Computed values

InSbSe3 (R3m)
functional: DFT (LDA)
remark: doubtful: the gap is so narrow that the bands may be inverted
electron band mass: 0.22 mₑ

HfVO₄ (P2₁), FM spin arrangement
functional: DFT (PBEsol)
largest atomic spin magnetic moment: 0.993 μ_B

NaZn₄Sb₂ (R3̄m)
functional: DFT (PBE)
volume per atom: 22.9 Å³ per atom

ZrNiAuIn (P4mm)
functional: PET-OMat-S (machine-learned potential)
E_form: -0.35 eV atom⁻¹

SrMgF₄ (P4/mmm)
functional: DFT (PBE)
E_form: -3.55 eV atom⁻¹

CaMg₂Bi₂ (P3̄m1), -4.5% strain applied along the [112̄0] axis
functional: DFT (PBEsol)
a-axis lattice constant: 4.732 angstrom
length of lattice vector c: 7.677 angstrom
ρ_calc: 5.831 g/cm^3
average nearest-neighbor distance ⟨d_NN⟩: 2.949 angstrom
distance from bismuth to the closest atom in its first coordination shell: 2.878 angstrom
largest Bi–ligand distance in the first coordination shell: 3.295 angstrom
measured: unstrained CaMg2Bi2 (Al2CaSi2 type, P-3m1): density = 5.8 g/cm³ (direct density measurement); unstrained CaMg2Bi2 (P-3m1): a = 4.724, c = 7.651 Å (173 K, diffraction)

SrMgSi (P4/nmm)
functional: PET-OMAD-S (machine-learned potential)
wavenumber of the lowest-lying optical phonon at the Brillouin zone centre (negative if imaginary): 98.63 cm⁻¹

La₂ZnZr₃O₁₀ (I4̄m2)
functional: DFT (PBE)
electron band mass: 0.62 mₑ